{"formula": "MgTa2O6", "sg": "#136", "case": "Fe on the Mg site, 1 in 4", "experiment": "undoped MgTa2O6 (P42/mnm): band gap = 4.28 eV (absorption edge in optical transmission)", "xc": "r2SCAN+rVV10", "calculated largest gap near EF [eV]": 1.409, "calculated E_LUMO − E_HOMO [eV]": 0.825}
{"formula": "RbSb2Se4 (0 0 1)", "sg": "#2", "case": "9.3 Å film", "xc": "GGA-PBEsol", "calculated Eg^dir [eV]": 1.704}
{"formula": "CdSn2O2Br2", "sg": "#12", "xc": "LDA", "softest optical mode frequency at q = 0 (negative if unstable) [1/cm]": 54.81}
{"formula": "Sr2Ca2Sn3PbTe8", "sg": "#12", "xc": "PET-OMAD-S (machine-learned potential)", "formation energy [eV/atom]": -1.0}
{"formula": "ordered In0.2Ga0.8As0.2Sb0.8", "sg": "#8", "case": "neutral As self-interstitial, 30-atom cell, from the pure elements", "xc": "PET-OMat-S (machine-learned potential)", "formation energy [eV]": 2.1}
{"formula": "NbIr2Cu", "sg": "I4/mmm", "case": "(100) surface, 5.9 Å film", "xc": "r²SCAN", "N(E) within ~0.2 eV of EF [states/eV per atom]": 0.918}
{"formula": "Ga7Te10", "sg": "#155", "xc": "r²SCAN", "calculated largest gap near EF [eV]": 1.161, "calculated E_LUMO − E_HOMO [eV]": 1.161}
{"formula": "BaAu2GaAl (1 0 0)", "sg": "#119", "case": "4.5 Å film", "xc": "SG4", "N(E) within ~0.2 eV of EF [states/eV per atom]": 0.997}
{"formula": "YCo3Cu2", "sg": "#191", "case": "neutral missing Y atom, 36-atom cell", "xc": "HSE", "N(E) within ~0.4 eV of EF [states/eV per atom]": 0.357, "spin polarization around the Fermi energy [%]": -12.51, "cell spin magnetic moment [μB]": 28.17, "highest spin magnetic moment among all atomic sites [μB]": 1.960}
{"formula": "Ga6AlP6As", "sg": "R3m", "case": "neutral Ga vacancy (site 3 of 6), 42-atom cell, from the pure elements", "xc": "GGA-PBEsol", "formation energy [eV]": 4.0}
{"formula": "ScGa2CrO6", "sg": "#146", "xc": "GGA-PBEsol", "remark": "doubtful", "reciprocal of the direction-averaged inverse hole effective mass [m0]": 4.074}
{"formula": "ordered InAs0.25Sb0.75", "sg": "#2", "case": "P on the As site, 1 in 4", "xc": "GGA-PBEsol", "N(E) within ~0.4 eV of EF [states/eV per atom]": 0.539}
{"formula": "2H-NbS2", "xc": "r2SCAN+D3(BJ)", "N(E) within ~0.4 eV of EF [states/eV per atom]": 0.689}
{"formula": "stannite CuZn2InS4", "xc": "DD-RSH-CAM", "calculated largest gap near EF [eV]": 2.681, "calculated E_LUMO − E_HOMO [eV]": 2.681}
{"formula": "ordered PbS0.625Se0.375", "sg": "#10", "xc": "HSE", "calculated largest gap near EF [eV]": 0.843, "calculated E_LUMO − E_HOMO [eV]": 0.843}
{"formula": "Ba3Al5", "sg": "#194", "case": "neutral missing Al atom (10-fold site), 32-atom cell, Al-rich", "xc": "r2SCAN+D3(BJ)", "formation energy [eV]": 1.7}
{"formula": "Ti3WSi8", "sg": "#21", "case": "neutral missing Si atom (next to 5 Si, 4 Ti and 1 W), 24-atom cell", "xc": "optB86b-vdW", "N(E) within ~0.4 eV of EF [states/eV per atom]": 0.389}
{"formula": "TiNbGe", "sg": "I4/mmm", "case": "(100) surface, 11.2 Å film", "xc": "HSE", "remark": "doubtful: it includes the strain energy of another functional's geometry", "E_surf [J m⁻²]": 2.3}
{"formula": "BaCaS2", "sg": "P63/mmc", "case": "(11-20) surface, 6.2 Å film", "xc": "r²SCAN", "E_surf [J m⁻²]": 0.7}
{"formula": "Sn2ZrF8", "sg": "#12", "xc": "rVV10", "remark": "without LO-TO splitting", "highest-frequency Γ mode without LO–TO splitting [1/cm]": 566}
{"formula": "VCo3Ni4 (1 0 0)", "sg": "#139", "case": "3.4 Å film", "xc": "r²SCAN", "remark": "doubtful", "⟨dNN⟩ [Å]": 2.369, "slab thickness between the outermost nuclei [Å]": 1.871, "minimum atomic pair distance r_min [Å]": 2.338}
{"formula": "In3Ga3P2SbAs3", "sg": "#1", "xc": "GGA-PBEsol", "cell volume per atom [Å³ per atom]": 25}
{"formula": "Mg2Sn2GeO8", "sg": "C2/m", "xc": "r2SCAN+rVV10", "cell volume per atom [Å³ per atom]": 12}
{"formula": "ordered Sr0.5Ca0.5Mg2Ag4", "sg": "#123", "xc": "PET-OMat-S (machine-learned potential)", "GH [GPa]": 20.12, "E_Hill [GPa]": 53.71, "maximum phonon frequency at Γ (simulation cell) [1/cm]": 334.0, "ΔE_mix vs. I4/mmm CaMg2Ag4 and I4/mmm SrMg2Ag4 [meV atom⁻¹]": 1.384, "ν_VRH": 0.335, "polycrystalline longitudinal sound velocity [km/s]": 3.665}
{"formula": "ordered MgGe0.5Si0.5O3", "sg": "#9", "xc": "GGA-PBEsol", "reciprocal of the direction-averaged inverse hole effective mass [m0]": 2.312}
{"formula": "Sc3Zr", "sg": "#12", "case": "neutral N at an interstitial site, 32-atom cell", "xc": "HSE03+SOC", "N(E) within ~0.4 eV of EF [states/eV per atom]": 1.248}
{"formula": "AgCuBiO4", "sg": "#74", "case": "neutral Bi-on-Cu antisite defect, 28-atom cell", "xc": "LDA", "N(E) within ~0.4 eV of EF [states/eV per atom]": 0.365, "spin polarization around the Fermi energy [%]": -0.76, "cell spin magnetic moment [μB]": 0.740, "highest spin magnetic moment among all atomic sites [μB]": 0.437}
{"formula": "Sc3SiC", "sg": "#221", "case": "Sn on the Si site, 1 in 7", "xc": "r2SCAN+rVV10", "N(E) within ~0.4 eV of EF [states/eV per atom]": 0.426}
{"formula": "LiNbFeSn", "sg": "F-43m", "xc": "SevenNet-l3i5+D3(BJ) (machine-learned potential)", "formation energy [eV/atom]": -0.2}
{"formula": "Ba2BiTaO6", "sg": "R-3", "case": "W substituting for Ba, 1 in 6", "xc": "HSE", "⟨d⟩ from the doped site to its 3 NNs [Å]": 2.169, "ΔV/V (per-atom volumes) [%]": -3.041}
{"formula": "MgZr2Pt (1 1 0)", "sg": "#99", "case": "4.7 Å film", "xc": "HSE", "remark": "doubtful: it includes the strain energy of another functional's geometry", "E_surf [J m⁻²]": 1.5}
{"formula": "ZnInGa", "sg": "C2/m", "case": "(001) surface, 17.9 Å film", "xc": "HSE03+SOC", "N(E) within ~0.2 eV of EF [states/eV per atom]": 0.353}